Computed values

Calculations on LaRhIr (Imma) with r²SCAN (remark: metallic, and in good metals electrons carry most of the heat) yield a carrier thermal conductivity at 300 K according to the Wiedemann–Franz law of 19 W m⁻¹ K⁻¹, a B/G ratio of 2.96, a compressional wave velocity of 4.35 km s⁻¹, a shear-wave speed cs of 2.10 km s⁻¹, a mean sound speed of 2.36 km s⁻¹, a θ_Debye of 264 K and a minimum lattice contribution to the thermal conductivity of 0.67 W m⁻¹ K⁻¹.
With r2SCAN+rVV10, we obtain for PtBi2 (P31m) (remark: metallic, and in good metals electrons carry most of the heat) a r²SCAN Wiedemann-Franz electronic thermal conductivity κel at 300 K of 13 W m⁻¹ K⁻¹, a B/G ratio of 2.57, a compressional wave velocity of 2.53 km s⁻¹, a shear-wave speed cs of 1.28 km s⁻¹, a mean sound speed of 1.44 km s⁻¹, a θ_Debye of 144 K and a minimum lattice contribution to the thermal conductivity of 0.32 W m⁻¹ K⁻¹. In the lab, PtBi2 (cubic beta phase, Pa-3) shows a Debye temperature of 199 K (single crystal, calorimetric, relaxation calorimetry).
Calculations on Ca2N (R-3m) with r2SCAN+rVV10 (remark: metallic, and in good metals electrons carry most of the heat) yield a r²SCAN Wiedemann-Franz electronic thermal conductivity κel at 300 K of 74 W m⁻¹ K⁻¹, a B/G ratio of 2.30, a compressional wave velocity of 5.18 km s⁻¹, a shear-wave speed cs of 2.72 km s⁻¹, a mean sound speed of 3.04 km s⁻¹, a θ_Debye of 315 K and a minimum lattice contribution to the thermal conductivity of 0.72 W m⁻¹ K⁻¹.
With r2SCAN+rVV10, we obtain for BaSrZnAl (R3m) (remark: metallic, and in good metals electrons carry most of the heat) a r²SCAN Wiedemann-Franz electronic thermal conductivity κel at 300 K of 7.4 W m⁻¹ K⁻¹, a B/G ratio of 1.65, a compressional wave velocity of 2.93 km s⁻¹, a shear-wave speed cs of 1.70 km s⁻¹, a mean sound speed of 1.88 km s⁻¹, a θ_Debye of 168 K and a minimum lattice contribution to the thermal conductivity of 0.31 W m⁻¹ K⁻¹.
Calculations on Ca₂MgPt₂ (Immm) with r²SCAN (remark: metallic, and in good metals electrons carry most of the heat) yield a carrier thermal conductivity at 300 K according to the Wiedemann–Franz law of 78 W m⁻¹ K⁻¹, a B/G ratio of 2.25, a compressional wave velocity of 4.00 km s⁻¹, a shear-wave speed cs of 2.11 km s⁻¹, a mean sound speed of 2.36 km s⁻¹, a θ_Debye of 251 K and a minimum lattice contribution to the thermal conductivity of 0.58 W m⁻¹ K⁻¹.
Calculations on Ti2MoCu (P4/mmm) with r²SCAN (remark: metallic, and in good metals electrons carry most of the heat) yield a carrier thermal conductivity at 300 K according to the Wiedemann–Franz law of 23 W m⁻¹ K⁻¹, a B/G ratio of 3.79, a compressional wave velocity of 5.40 km s⁻¹, a shear-wave speed cs of 2.39 km s⁻¹, a mean sound speed of 2.69 km s⁻¹, a θ_Debye of 325 K and a minimum lattice contribution to the thermal conductivity of 0.93 W m⁻¹ K⁻¹.
Calculations on Zr₄GaSnN₂ (P6̄m2) with r²SCAN (remark: metallic, and in good metals electrons carry most of the heat) yield a carrier thermal conductivity at 300 K according to the Wiedemann–Franz law of 23 W m⁻¹ K⁻¹, a B/G ratio of 1.74, a compressional wave velocity of 6.10 km s⁻¹, a shear-wave speed cs of 3.48 km s⁻¹, a mean sound speed of 3.87 km s⁻¹, a θ_Debye of 451 K and a minimum lattice contribution to the thermal conductivity of 1.1 W m⁻¹ K⁻¹.
Calculations on Heusler Rh₂MnAl with r²SCAN (remark: metallic, and in good metals electrons carry most of the heat) yield a PBEsol Wiedemann-Franz electronic thermal conductivity κel at 300 K of 35 W m⁻¹ K⁻¹, a B/G ratio of 2.11, a compressional wave velocity of 6.06 km s⁻¹, a shear-wave speed cs of 3.27 km s⁻¹, a mean sound speed of 3.65 km s⁻¹, a θ_Debye of 455 K and a minimum lattice contribution to the thermal conductivity of 1.2 W m⁻¹ K⁻¹.
With r²SCAN, we obtain for RhPd₄Zn₅ (P4/mmm) (remark: metallic, and in good metals electrons carry most of the heat) a carrier thermal conductivity at 300 K according to the Wiedemann–Franz law of 110 W m⁻¹ K⁻¹, a B/G ratio of 4.42, a compressional wave velocity of 4.60 km s⁻¹, a shear-wave speed cs of 1.92 km s⁻¹, a mean sound speed of 2.17 km s⁻¹, a θ_Debye of 269 K and a minimum lattice contribution to the thermal conductivity of 0.82 W m⁻¹ K⁻¹.
With r²SCAN, we obtain for ZrRhAg₂ (I4/mmm) (remark: metallic, and in good metals electrons carry most of the heat) a carrier thermal conductivity at 300 K according to the Wiedemann–Franz law of 55 W m⁻¹ K⁻¹, a B/G ratio of 2.69, a compressional wave velocity of 4.77 km s⁻¹, a shear-wave speed cs of 2.38 km s⁻¹, a mean sound speed of 2.67 km s⁻¹, a θ_Debye of 309 K and a minimum lattice contribution to the thermal conductivity of 0.80 W m⁻¹ K⁻¹.
With r²SCAN, we obtain for Hf₂PdCu₃ (P4mm) (remark: metallic, and in good metals electrons carry most of the heat) a carrier thermal conductivity at 300 K according to the Wiedemann–Franz law of 25 W m⁻¹ K⁻¹, a B/G ratio of 2.69, a compressional wave velocity of 4.45 km s⁻¹, a shear-wave speed cs of 2.22 km s⁻¹, a mean sound speed of 2.49 km s⁻¹, a θ_Debye of 298 K and a minimum lattice contribution to the thermal conductivity of 0.80 W m⁻¹ K⁻¹.
Calculations on Sc₂InSe (R3m) with r²SCAN (remark: metallic, and in good metals electrons carry most of the heat) yield a PBEsol Wiedemann-Franz electronic thermal conductivity κel at 300 K of 15 W m⁻¹ K⁻¹, a B/G ratio of 1.82, a compressional wave velocity of 4.91 km s⁻¹, a shear-wave speed cs of 2.77 km s⁻¹, a mean sound speed of 3.08 km s⁻¹, a θ_Debye of 324 K and a minimum lattice contribution to the thermal conductivity of 0.73 W m⁻¹ K⁻¹.
With r²SCAN, we obtain for Ti₃Ge (I4/mmm) (remark: metallic, and in good metals electrons carry most of the heat) a carrier thermal conductivity at 300 K according to the Wiedemann–Franz law of 15 W m⁻¹ K⁻¹, a B/G ratio of 1.79, a compressional wave velocity of 6.15 km s⁻¹, a shear-wave speed cs of 3.48 km s⁻¹, a mean sound speed of 3.87 km s⁻¹, a θ_Debye of 456 K and a minimum lattice contribution to the thermal conductivity of 1.1 W m⁻¹ K⁻¹.
With r²SCAN, we obtain for BaLaZn₂Si₂ (P3̄m1) (remark: metallic, and in good metals electrons carry most of the heat) a carrier thermal conductivity at 300 K according to the Wiedemann–Franz law of 8.2 W m⁻¹ K⁻¹, a B/G ratio of 1.37, a compressional wave velocity of 4.86 km s⁻¹, a shear-wave speed cs of 2.95 km s⁻¹, a mean sound speed of 3.26 km s⁻¹, a θ_Debye of 334 K and a minimum lattice contribution to the thermal conductivity of 0.71 W m⁻¹ K⁻¹.
With r²SCAN, we obtain for YNiIn₂ (Cmcm) (remark: metallic, and in good metals electrons carry most of the heat) a carrier thermal conductivity at 300 K according to the Wiedemann–Franz law of 32 W m⁻¹ K⁻¹, a B/G ratio of 1.92, a compressional wave velocity of 4.46 km s⁻¹, a shear-wave speed cs of 2.47 km s⁻¹, a mean sound speed of 2.75 km s⁻¹, a θ_Debye of 299 K and a minimum lattice contribution to the thermal conductivity of 0.70 W m⁻¹ K⁻¹.
Calculations on TaCu₅ (P4/mmm) with r²SCAN (remark: metallic, and in good metals electrons carry most of the heat) yield a carrier thermal conductivity at 300 K according to the Wiedemann–Franz law of 53 W m⁻¹ K⁻¹, a B/G ratio of 3.51, a compressional wave velocity of 4.61 km s⁻¹, a shear-wave speed cs of 2.10 km s⁻¹, a mean sound speed of 2.36 km s⁻¹, a θ_Debye of 302 K and a minimum lattice contribution to the thermal conductivity of 0.90 W m⁻¹ K⁻¹.
With r²SCAN, we obtain for ZrRhAl₅ (P4/mmm) (remark: metallic, and in good metals electrons carry most of the heat) a carrier thermal conductivity at 300 K according to the Wiedemann–Franz law of 67 W m⁻¹ K⁻¹, a B/G ratio of 1.56, a compressional wave velocity of 7.01 km s⁻¹, a shear-wave speed cs of 4.12 km s⁻¹, a mean sound speed of 4.57 km s⁻¹, a θ_Debye of 530 K and a minimum lattice contribution to the thermal conductivity of 1.3 W m⁻¹ K⁻¹.
With r²SCAN, we obtain for Zr3Rh2PdZn3 (P-62m) (remark: metallic, and in good metals electrons carry most of the heat) a carrier thermal conductivity at 300 K according to the Wiedemann–Franz law of 11 W m⁻¹ K⁻¹, a B/G ratio of 3.47, a compressional wave velocity of 4.90 km s⁻¹, a shear-wave speed cs of 2.24 km s⁻¹, a mean sound speed of 2.52 km s⁻¹, a θ_Debye of 292 K and a minimum lattice contribution to the thermal conductivity of 0.79 W m⁻¹ K⁻¹.
Calculations on IrAl₃ (P6₃/mmc) with r²SCAN (remark: metallic, and in good metals electrons carry most of the heat) yield a carrier thermal conductivity at 300 K according to the Wiedemann–Franz law of 28 W m⁻¹ K⁻¹, a B/G ratio of 2.62, a compressional wave velocity of 5.80 km s⁻¹, a shear-wave speed cs of 2.92 km s⁻¹, a mean sound speed of 3.27 km s⁻¹, a θ_Debye of 393 K and a minimum lattice contribution to the thermal conductivity of 1.1 W m⁻¹ K⁻¹.
With r²SCAN, we obtain for Sc₂RuIr (Fm3̄m) (remark: metallic, and in good metals electrons carry most of the heat) a carrier thermal conductivity at 300 K according to the Wiedemann–Franz law of 210 W m⁻¹ K⁻¹, a B/G ratio of 2.13, a compressional wave velocity of 5.30 km s⁻¹, a shear-wave speed cs of 2.85 km s⁻¹, a mean sound speed of 3.18 km s⁻¹, a θ_Debye of 373 K and a minimum lattice contribution to the thermal conductivity of 0.95 W m⁻¹ K⁻¹.
Calculations on Heusler Co₂MnSi (Fm3̄m) with r²SCAN (remark: metallic, and in good metals electrons carry most of the heat) yield a PBEsol Wiedemann-Franz electronic thermal conductivity κel at 300 K of 67 W m⁻¹ K⁻¹, a B/G ratio of 1.84, a compressional wave velocity of 7.31 km s⁻¹, a shear-wave speed cs of 4.10 km s⁻¹, a mean sound speed of 4.57 km s⁻¹, a θ_Debye of 613 K and a minimum lattice contribution to the thermal conductivity of 1.8 W m⁻¹ K⁻¹. In the lab, it shows a Debye temperature of 520 K (calorimetric, low-temperature specific heat).